Computed values

- SiN in P-3m1, trigonal: DFT (r2SCAN) theoretical band gap 1.93 eV
- Nd2Ir2O7 in Cmc21, orthorhombic: DFT (r2SCAN) (remark: 4f levels left out) theoretical band gap 0.00 eV [measured: Nd2Ir2O7 (pyrochlore, Fd-3m): band gap 0.04 eV (5 K, optical conductivity)]